Relaxed structures from a DFT study of Ce on In's site in ZnInGaO4 (R3m); ordered model

They can include metastable forms, forms that only their symmetry keeps from distorting, and reference structures, such as a clean host or a free molecule. Many lattices were held, and may come from another functional.

A supercell with the defect (1 Ce, 9 Ga, 8 In, 36 O and 9 Zn atoms, charge +1), relaxed in r2SCAN:
63
Lattice="-4.9757 -8.6182 0 -9.9514 0 0 3.3171 -3.8303 -8.603" pbc="T T T"
Zn -3.32 -9.59 -8.577
Zn -8.289 -6.699 -8.596
Zn -4.991 -6.696 -8.577
Zn -1.642 -6.693 -8.58
Zn 0.005 -3.827 -8.596
O -3.315 -7.658 -8.074
O 0.004 -7.662 -8.053
O -1.658 -4.782 -8.053
O -1.654 -10.563 -8.042
O -8.287 -10.529 -8.043
O -4.983 -10.531 -8.046
O -6.637 -7.667 -8.046
O -4.999 -4.768 -8.042
O 1.685 -4.772 -8.033
Ga -11.607 -10.515 -6.099
Ga -8.292 -10.534 -6.076
Ga -4.98 -10.535 -6.076
O -9.949 -9.576 -6.101
O -6.635 -9.578 -6.057
O -3.321 -9.575 -6.112
Ga -9.952 -7.663 -6.078
Ga -6.638 -7.665 -6.075
Ga -3.315 -7.66 -6.087
O -8.295 -6.709 -6.099
O -4.976 -6.708 -6.111
O -1.66 -6.705 -6.105
Ga -8.312 -4.8 -6.094
Ga -4.958 -4.796 -6.099
Ga -1.661 -4.789 -6.079
O -3.315 -3.83 -6.101
O -0.005 -3.831 -6.099
O -6.636 -3.832 -5.901
O -11.608 -10.429 -4.133
O -9.958 -7.66 -4.122
O -3.311 -7.658 -4.132
O -6.636 -7.638 -4.115
O -8.384 -4.84 -4.126
O -4.884 -4.839 -4.133
O -1.661 -4.795 -4.122
O -3.336 -1.927 -4.111
O 0.019 -1.929 -4.115
In -6.636 -9.577 -3.076
Ce -6.634 -3.831 -3.113
In -13.286 -9.537 -3.042
In -9.928 -9.535 -3.027
In -11.611 -6.704 -3.046
In -8.316 -6.743 -3.028
In -4.95 -6.739 -3.042
In -9.997 -3.832 -3.028
In -3.269 -3.831 -3.027
O -11.613 -8.621 -1.977
O -8.272 -8.627 -1.969
O -4.987 -8.625 -1.996
O -6.63 -5.784 -1.966
O -9.949 -5.745 -1.981
O -3.32 -5.748 -1.977
O -8.324 -2.852 -1.966
O -4.941 -2.854 -1.972
O -1.655 -2.851 -1.969
Zn -11.606 -8.606 -0.002
Zn -4.979 -8.619 -0.045
Zn -13.257 -5.747 -0.002
Zn -9.954 -5.746 -0.009

A supercell with the defect (1 Ce, 25 Ga, 24 In, 100 O and 25 Zn atoms, charge +1), relaxed in r2SCAN:
175
Lattice="-8.2929 -4.7879 8.603 0 9.5758 8.603 -8.2929 4.7879 -8.603" pbc="T T T"
Ga -9.97 3.82 -6.089
Ga -6.616 3.82 -6.089
Ga -8.293 6.724 -6.089
O -8.293 4.788 -5.883
O -10.045 3.776 -4.115
O -6.541 3.776 -4.115
O -8.293 6.811 -4.115
Ce -8.293 4.788 -3.098
In -13.283 1.907 -3.045
In -9.986 1.856 -3.03
In -6.6 1.856 -3.03
In -3.303 1.907 -3.045
In -11.678 4.787 -3.029
In -4.908 4.787 -3.03
In -9.985 7.72 -3.03
In -6.601 7.72 -3.03
In -8.293 10.55 -3.045
O -8.293 2.822 -1.969
O -11.616 2.869 -1.98
O -4.97 2.869 -1.98
O -9.996 5.771 -1.969
O -6.591 5.771 -1.969
O -8.293 8.625 -1.98
Zn -8.293 2.85 0.03
Zn -11.623 2.865 -0.003
Zn -4.963 2.865 -0.003
Zn -9.971 5.757 0.03
Zn -6.615 5.757 0.03
Zn -8.293 8.633 -0.003
O -8.293 4.788 0.52
O -13.279 1.909 0.561
O -9.963 1.909 0.55
O -6.623 1.909 0.55
O -3.307 1.909 0.561
O -11.622 4.781 0.55
O -4.965 4.781 0.55
O -9.951 7.674 0.55
O -6.634 7.674 0.55
O -8.293 10.545 0.561
Ga -11.606 -0.961 2.527
Ga -8.293 -0.961 2.522
Ga -4.98 -0.961 2.527
O -13.265 0.001 2.521
O -9.951 -0.001 2.503
O -6.635 -0.001 2.503
O -3.321 0.001 2.521
Ga -13.269 1.915 2.532
Ga -9.955 1.912 2.527
Ga -6.631 1.912 2.527
Ga -3.317 1.915 2.532
O -14.925 2.875 2.522
O -11.615 2.87 2.515
O -8.293 2.873 2.481
O -4.971 2.87 2.515
O -1.661 2.875 2.522
Ga -14.928 4.793 2.527
Ga -11.615 4.786 2.527
Ga -8.293 4.788 2.518
Ga -4.971 4.787 2.527
Ga -1.658 4.793 2.527
O -13.27 5.747 2.503
O -9.951 5.745 2.481
O -6.635 5.745 2.482
O -3.316 5.747 2.503
Ga -13.271 7.662 2.522
Ga -9.953 7.665 2.527
Ga -6.633 7.665 2.527
Ga -3.315 7.662 2.522
O -11.612 8.618 2.503
O -8.293 8.623 2.515
O -4.974 8.618 2.503
Ga -11.615 10.531 2.527
Ga -8.293 10.534 2.532
Ga -4.971 10.531 2.527
O -9.953 11.488 2.521
O -6.633 11.488 2.521
O -11.586 -0.963 4.484
O -8.293 -0.957 4.477
O -5 -0.963 4.484
O -13.277 1.91 4.497
O -9.946 1.916 4.476
O -6.64 1.916 4.476
O -3.309 1.91 4.497
O -14.92 4.811 4.484
O -11.607 4.792 4.476
O -8.293 4.788 4.467
O -4.979 4.792 4.476
O -1.666 4.811 4.484
O -13.268 7.66 4.477
O -9.954 7.656 4.476
O -6.632 7.656 4.476
O -3.318 7.66 4.477
O -11.627 10.515 4.484
O -8.293 10.542 4.497
O -4.959 10.515 4.484
In -8.293 -2.873 5.54
In -14.927 8.618 5.54
In -1.659 8.618 5.54
In -9.934 0 5.559
In -6.652 0 5.558
In -11.597 2.88 5.553
In -8.293 2.877 5.554
In -4.989 2.88 5.552
In -9.948 5.743 5.554
In -6.638 5.743 5.555
In -13.26 5.76 5.559
In -3.326 5.76 5.559
In -11.619 8.603 5.558
In -8.293 8.602 5.553
In -4.967 8.603 5.559
O -9.943 -1.919 6.623
O -6.643 -1.919 6.623
O -11.582 0.968 6.627
O -8.293 0.964 6.621
O -5.004 0.968 6.627
O -13.246 3.849 6.627
O -9.946 3.833 6.616
O -6.64 3.833 6.616
O -3.34 3.849 6.627
O -14.926 6.713 6.623
O -11.605 6.7 6.621
O -8.293 6.696 6.616
O -4.981 6.7 6.621
O -1.66 6.713 6.623
O -9.956 9.546 6.627
O -6.63 9.546 6.627
O -13.276 9.57 6.623
O -3.31 9.57 6.623
Zn -9.949 -1.919 8.592
Zn -6.637 -1.919 8.592
Zn -11.596 0.96 8.603
Zn -8.293 0.959 8.594
Zn -4.99 0.96 8.603
Zn -13.26 3.841 8.603
Zn -9.948 3.832 8.589
Zn -6.638 3.832 8.589
Zn -3.326 3.841 8.603
Zn -14.929 6.707 8.592
Zn -11.609 6.702 8.594
Zn -8.293 6.699 8.589
Zn -4.977 6.702 8.594
Zn -1.657 6.707 8.592
Zn -13.273 9.575 8.592
Zn -9.957 9.563 8.603
Zn -6.629 9.563 8.603
Zn -3.313 9.575 8.592
O -8.293 -2.906 9.178
O -9.944 -0.01 9.16
O -6.642 -0.01 9.16
O -11.606 2.875 9.155
O -8.293 2.872 9.156
O -4.98 2.875 9.155
O -9.952 5.746 9.156
O -6.634 5.746 9.156
O -13.273 5.757 9.16
O -3.313 5.757 9.16
O -14.957 8.635 9.178
O -11.623 8.616 9.16
O -8.293 8.613 9.155
O -4.963 8.616 9.16
O -1.63 8.635 9.178
O -8.293 0.958 11.117
Ga -8.293 2.874 11.126
O -9.951 3.831 11.116
O -6.635 3.831 11.116
Ga -9.951 5.745 11.126
Ga -6.635 5.745 11.126
O -11.61 6.703 11.117
O -8.293 6.702 11.116
O -4.976 6.703 11.117
O -8.293 2.874 13.08
O -9.951 5.745 13.08
O -6.635 5.745 13.08
O -8.293 4.788 15.202
Zn -8.293 4.788 17.146

A supercell with the defect (1 Ce, 9 Ga, 8 In, 36 O and 9 Zn atoms, charge +1), relaxed in HSE06:
63
Lattice="-4.9688 -8.6062 0 -9.9376 0 0 3.3125 -3.825 -8.6122" pbc="T T T"
Zn -4.967 -12.428 -8.61
Zn -3.317 -9.574 -8.593
Zn -8.278 -6.692 -8.61
Zn -4.983 -6.69 -8.594
Zn -1.644 -6.685 -8.596
O 0.002 -7.651 -8.052
O -3.312 -7.648 -8.07
O -1.657 -4.778 -8.052
O -8.277 -10.515 -8.042
O -4.976 -10.517 -8.045
O -1.654 -10.546 -8.043
O -6.628 -7.655 -8.045
O -4.992 -4.764 -8.042
O 1.68 -4.766 -8.034
Ga -11.592 -10.498 -6.105
Ga -8.282 -10.519 -6.077
Ga -4.974 -10.521 -6.076
O -9.937 -9.563 -6.096
O -6.627 -9.564 -6.058
O -3.317 -9.562 -6.105
Ga -9.94 -7.652 -6.08
Ga -6.629 -7.654 -6.076
Ga -3.312 -7.65 -6.086
O -8.284 -6.699 -6.095
O -4.97 -6.699 -6.105
O -1.659 -6.696 -6.1
Ga -8.303 -4.794 -6.1
Ga -4.95 -4.791 -6.105
Ga -1.659 -4.783 -6.08
O -3.312 -3.825 -6.097
O -0.006 -3.826 -6.095
O -6.627 -3.827 -5.905
O -11.593 -10.424 -4.133
O -9.944 -7.65 -4.121
O -6.628 -7.629 -4.113
O -3.308 -7.648 -4.13
O -8.365 -4.829 -4.127
O -4.886 -4.828 -4.132
O -1.659 -4.788 -4.121
O -3.33 -1.923 -4.111
O 0.016 -1.925 -4.113
In -6.627 -9.564 -3.08
In -13.268 -9.525 -3.05
In -11.595 -6.695 -3.054
Ce -6.625 -3.825 -3.137
In -9.915 -9.523 -3.036
In -8.306 -6.733 -3.036
In -4.945 -6.729 -3.05
In -9.983 -3.827 -3.037
In -3.266 -3.826 -3.036
O -11.597 -8.61 -1.991
O -8.263 -8.614 -1.982
O -4.979 -8.612 -2.006
O -6.623 -5.76 -1.986
O -9.936 -5.737 -1.993
O -3.316 -5.739 -1.991
O -8.3 -2.856 -1.986
O -4.948 -2.858 -1.992
O -1.654 -2.849 -1.982
Zn -11.59 -8.595 -0.008
Zn -4.973 -8.607 -0.047
Zn -13.24 -5.738 -0.008
Zn -9.941 -5.738 -0.012

A supercell with the defect (1 Ce, 9 Ga, 8 In, 36 O and 9 Zn atoms, charge +1), relaxed in PBEsol:
63
Lattice="-4.9748 -8.6167 0 -9.9497 0 0 3.3166 -3.8296 -8.5971" pbc="T T T"
Zn -3.321 -9.587 -8.572
Zn -8.288 -6.698 -8.589
Zn -4.99 -6.697 -8.572
Zn -1.644 -6.692 -8.576
Zn 0.003 -3.826 -8.59
O -3.315 -7.657 -8.068
O -1.655 -10.561 -8.04
O -8.286 -10.527 -8.04
O -4.984 -10.529 -8.043
O -6.637 -7.666 -8.042
O 0.003 -7.66 -8.05
O -5 -4.767 -8.04
O -1.659 -4.782 -8.05
O 1.684 -4.771 -8.03
Ga -11.606 -10.514 -6.097
Ga -8.292 -10.532 -6.071
Ga -4.98 -10.534 -6.07
O -9.948 -9.575 -6.098
O -3.321 -9.574 -6.107
Ga -9.951 -7.662 -6.073
Ga -6.637 -7.663 -6.07
Ga -3.315 -7.659 -6.081
O -8.294 -6.708 -6.096
O -4.976 -6.707 -6.107
O -1.661 -6.704 -6.1
Ga -8.311 -4.799 -6.091
Ga -4.958 -4.795 -6.096
Ga -1.661 -4.788 -6.074
O -3.316 -3.829 -6.099
O -0.006 -3.831 -6.097
O -6.635 -9.576 -6.049
O -6.635 -3.832 -5.886
O -11.606 -10.431 -4.13
O -9.957 -7.659 -4.116
O -3.313 -7.657 -4.126
O -6.636 -7.635 -4.108
O -8.38 -4.838 -4.123
O -4.887 -4.836 -4.129
O -1.662 -4.794 -4.116
O -3.338 -1.927 -4.105
O 0.019 -1.93 -4.108
In -6.636 -9.576 -3.073
Ce -6.633 -3.83 -3.115
In -13.284 -9.539 -3.039
In -9.928 -9.536 -3.022
In -11.61 -6.704 -3.043
In -8.315 -6.739 -3.024
In -4.952 -6.735 -3.038
In -9.994 -3.831 -3.024
In -3.272 -3.831 -3.022
O -11.612 -8.622 -1.974
O -8.271 -8.625 -1.966
O -4.987 -8.624 -1.994
O -6.631 -5.774 -1.963
O -9.948 -5.744 -1.979
O -3.322 -5.746 -1.974
O -8.317 -2.856 -1.963
O -4.947 -2.858 -1.97
O -1.655 -2.85 -1.966
Zn -11.605 -8.605 -0.001
Zn -4.979 -8.618 -0.046
Zn -13.256 -5.745 -0.001
Zn -9.953 -5.745 -0.009
